DFT results

NbZrSTe3 (P3m1) by DFT-LDA => mean density of states in a window of roughly ±0.2 eV centred on E_F 0.688 states/eV per atom
CaPtO3 (calcium platinum oxide) (P63mc) by HSE06 hybrid DFT => average volume per atom 14.5 Å³ per atom [observed: CaPtO3 (Cmcm): volume = 11.40 Å³/atom (diffraction)]